Simulation summary

SnTe (space group P6<sub>3</sub>/mmc), started as wurtzite; LDA; volume per atom 37.6 Å³/atom; vs measured: SnTe (Fm-3m): volume = 31.11 Å³/atom (diffraction)
YIn<sub>3</sub>N<sub>4</sub> (space group Cmmm), +1.5% biaxial strain in the (100) plane; GGA-PBE; volume per atom 13.8 Å³/atom
ordered Cd<sub>0.25</sub>Zn<sub>0.75</sub>S<sub>0.25</sub>Te<sub>0.75</sub> (space group Pmm2); Stillinger-Weber (force field); lowest zone-center optical phonon frequency (negative if imaginary) 59.70 cm-1
ZrReB<sub>4</sub> (space group P-6m2), on the lattice of NbReB4; GGA-PBE; density of electronic states g(E) within roughly 0.4 eV on either side of the Fermi level 0.263 states/eV per atom
RuBC (space group P6<sub>3</sub>mc); PET-OMat-S (machine-learned potential); compression modulus 305 GPa
TaWSe<sub>2</sub>Te<sub>2</sub> (space group P3m1), +1.5% biaxial strain in the (0001) plane; PBE+D3(BJ) (remark: doubtful); density of electronic states g(E) within roughly 0.4 eV on either side of the Fermi level 0.441 states/eV per atom
RhCd (space group P6<sub>3</sub>/mmc); GGA-PBEsol; density of electronic states g(E) within roughly 0.2 eV on either side of the Fermi level 0.771 states/eV per atom; mean Fermi velocity ⟨v<sub>F</sub>⟩ 4.940 10⁵ m/s; direction-averaged Drude plasma frequency 6.030 eV; ħω_p,ab 3.833 eV; intraband plasma frequency ω<sub>p</sub> (E ∥ c) 8.928 eV; direction-averaged ρλ 9.085 10⁻¹⁶ Ω m²
KTaO3 (space group Pm-3m), -1% biaxial strain in the (001) plane; rSCAN; volume per atom 12.5 Å³/atom; vs measured: unstrained KTaO3 (Pm-3m): volume = 12.69 Å³/atom (298 K, diffraction)